Computed values

Compound  Space group  Case  experiment  Theory  Remark  Result
lead cadmium tin sulfide (PbCdSn₂S₄)  Pm, No. 6  neutral V_Sn center (3-fold site), 32-atom supercell  -  HSE06  -  calculated maximum gap around the Fermi energy 0.848 eV; calculated E_LUMO − E_HOMO 0.848 eV
bridgmanite (MgSiO3)  Pnma  Mo substituting for Mg, 1 in 8  undoped MgSiO3 (enstatite, Pbca): band gap 8.8 eV (300 K, normal-incidence specular reflectance)  AM05  doubtful  calculated maximum gap around the Fermi energy 1.915 eV
nickel oxide (NiO)  R3̄m, No. 166  Mn_Ni center, 1 of 14 replaced  undoped NiO (R-3m): band gap 4.0 eV (powder, O K-edge x-ray emission and absorption)  HSE06  -  calculated maximum gap around the Fermi energy 3.358 eV; calculated E_LUMO − E_HOMO 3.358 eV; total spin magnetic moment of the cell 3 μ_B; maximum site-projected spin moment 4.292 μ_B
wurtzite MgTe  -  As_Mg center, 1 of 18 replaced  undoped MgTe (β, wurtzite, P63mc): band gap 3.49 eV (direct)  HSE06  -  calculated maximum gap around the Fermi energy 1.257 eV; calculated E_LUMO − E_HOMO 1.257 eV; total spin magnetic moment of the cell 1 μ_B; maximum site-projected spin moment 0.488 μ_B
SrZnOTe  P6₃mc, No. 186  -  -  HSE06  -  calculated maximum gap around the Fermi energy 2.904 eV; calculated E_LUMO − E_HOMO 2.904 eV
Ag₂CdSnS₂Se₂  C2, No. 5  -  -  B1WC  -  calculated maximum gap around the Fermi energy 0.950 eV; calculated E_LUMO − E_HOMO 0.950 eV
mercury zinc sulfide (HgZn₂S₃)  R3, No. 146  -  -  HSE06  -  calculated maximum gap around the Fermi energy 2.001 eV; calculated E_LUMO − E_HOMO 2.001 eV
RbCaH₂F  P4/mmm, No. 123  Cs_Rb center, 1 of 6 replaced  -  HSE06  -  calculated maximum gap around the Fermi energy 4.249 eV; calculated E_LUMO − E_HOMO 4.249 eV